Calculated properties

| Crystal | Symmetry | System | experiment | Theory | Remark | Result |
|---|---|---|---|---|---|---|
| hexagonal MgB2 | - | under uniaxial strain of -0.8% in the [0001] direction | - | DFT (r2SCAN) | - | ab-plane ρ × λ 8.665 10⁻¹⁶ Ω m²; ρ0λ along c 10.51 10⁻¹⁶ Ω m²; energy difference ΔE with respect to the unstrained lattice 0.445 meV/atom; uniaxial normal stress (compression negative) -2.301 GPa |
| rock-salt LaSe | - | - | - | MACE-MPA-0 (machine-learned potential) | - | Voigt–Reuss–Hill shear modulus 32.49 GPa; Hill-averaged Young's modulus 83.93 GPa; elastic constant C11 162.3 GPa; elastic constant C12 19.69 GPa; elastic constant C44 17.99 GPa; ν (Hill average) 0.292 |
| CaCN2 | R-3m | - | - | GW (G0W0 from PBE) | - | computed Eg 5.4 eV |
| La2Se3 | P-3m1 | - | - | DFT (PBEsol) | - | cell volume per atom 29 Å3/atom |
| TiPtAl2 | P3m1 | - | - | DFT (r2SCAN) | - | computed Eg 0.0 eV |
| AlB2-type VB2 | P6/mmm | - | Debye temperature = 880 K | DFT (PBE) | - | Debye temperature from elastic constants 1134 K |
| MgPbSe2 | P4/mmm | - | - | DFT (r2SCAN) | - | electronic density of states near the Fermi level (within about 0.4 eV) 0.021 states/eV per atom; enthalpy of mixing ΔH_mix from the Fm-3m end members PbSe and MgSe 146.9 meV/atom |
| GaBAs2 | R3m | ε_biax = -2.25% in the (0001) plane, all other strains zero | - | DFT (r2SCAN) | - | mean NN distance 2.155 Å; shortest As–neighbor distance in the first coordination shell 2.059 Å; longest As–neighbour distance in the first coordination sphere 2.416 Å |
| AgAl | P-3m1 | - | AgAl (R-3m): volume = 17.18 Å³/atom (diffraction) | EAM (force field) | doubtful: it relaxed to a cell whose proportions differ from the given one's by over 8% | cell volume per atom 17 Å3/atom |
| GaAl2P2N | I-4m2 | - | - | WC | - | computed Eg 0.4 eV |
| SrMg2N2 | P-3m1 | under uniaxial strain of -0.8% in the [11-20] direction | - | DFT (PBEsol) | - | computed Eg (direct) 1.825 eV |
| 2H delafossite AgCoO2 | - | - | - | GW (G0W0 from PBE) | - | computed Eg 0.8 eV |
| antifluorite Li2Se | Fm-3m | - | - | DFT (LDA) | - | incompressibility 39 GPa |
| InAl2As2Sb | I-4m2 | keeping the InAl2P2Sb lattice | - | DFT (PBE) | - | direction-averaged hole mass mh (harmonic mean) 0.158 m0 |
| rock-salt YS | Fm-3m | +1% uniaxial strain along [110] | - | PET-OMat-S (machine-learned potential) | - | energy difference ΔE with respect to the unstrained lattice 0.183 meV/atom; uniaxial normal stress (compression negative) 0.307 GPa |
| TaWC | P3m1 | - | - | DFT (PBEsol) | - | ΔHf -0.4 eV/atom |
| InBPSb | R3m | - | - | DFT (PBEsol) | - | computed Eg (direct) 0.650 eV |
| ScAl3N4 | Cm | - | - | DFT (PBEsol) | - | density ρ 3.330 g/cm3; mean NN distance 1.912 Å; lattice constant a 11.54 Å; b 3.209 Å; c 5.604 Å; cell angle beta (conventional cell) 119.0 deg |
| BN | F-43m | -3% equibiaxial strain in (001) | unstrained BN (zinc blende (cubic), F-43m): highest zone-centre phonon = 1056 cm⁻¹ (Raman scattering) | GFN1-xTB (tight binding) | without LO-TO splitting | top zone-centre optical mode 1064 1/cm |
| fluorite-type LaH2 | - | 5 GPa | LaH2 (Fm-3m): plasma energy = 3.88 eV (film, ellipsometry) | DFT (LDA) | - | electronic density of states near the Fermi level (within about 0.2 eV) 0.298 states/eV per atom; mean carrier speed at the Fermi energy 5.350 10⁵ m/s; polarization-averaged intraband plasma energy 4.184 eV; ⟨ρλ⟩ (orientational average) 15.70 10⁻¹⁶ Ω m² |
| alpha-Mg | - | - | - | AM05 | - | electronic density of states near the Fermi level (within about 0.2 eV) 0.374 states/eV per atom; mean carrier speed at the Fermi energy 10.27 10⁵ m/s |
| rock-salt ScSb | - | - | volume = 25.05 Å³/atom (diffraction) | SevenNet-l3i5 (machine-learned potential) | - | cell volume per atom 26 Å3/atom |
| CuAu-ordered GaAlN2 | P-4m2 | +2.4% equibiaxial strain in (001) | - | LAK | - | computed Eg (direct) 3.514 eV |
| delafossite CuInO2 | - | - | - | BLYP | - | incompressibility 106 GPa |